{"formula": "rocksalt lanthanum monosulfide", "xc": "AM05", "mean atomic volume [Å³/atom]": 24.5, "experiment": "volume = 24.24 Å³/atom (diffraction)"}
{"formula": "monoclinic CoNi7Ge4Si4", "sg": "Pm, #6", "case": "ε_biax = -2% in the (010) plane", "xc": "SevenNet-0 (machine-learned potential)", "mean atomic volume [Å³/atom]": 12.7}
{"formula": "GaAl3O6", "sg": "R3", "xc": "PBEsol+D3(BJ)", "mean atomic volume [Å³/atom]": 8.8}
{"formula": "rhombohedral SnPb6SeTe6", "sg": "R3m, #160", "xc": "DFT-PBE", "mean atomic volume [Å³/atom]": 34.2}
{"formula": "InGaAl2Se6", "sg": "R3", "xc": "MACE-MPA-0 (machine-learned potential)", "mean atomic volume [Å³/atom]": 22.9}
{"formula": "C15 HfZn2", "sg": "Fd-3m, #227", "xc": "RPBE", "mean atomic volume [Å³/atom]": 16.9, "experiment": "volume = 16.34 Å³/atom (diffraction)"}
{"formula": "tetragonal scandium niobate", "sg": "P-4m2, #115", "case": "at 6 GPa", "xc": "DFT-PBEsol", "mean atomic volume [Å³/atom]": 10.1}
{"formula": "tetragonal Ba2MgCl4I2", "sg": "I4/mmm, #139", "xc": "MACE-MPA-0 (machine-learned potential)", "mean atomic volume [Å³/atom]": 38.0}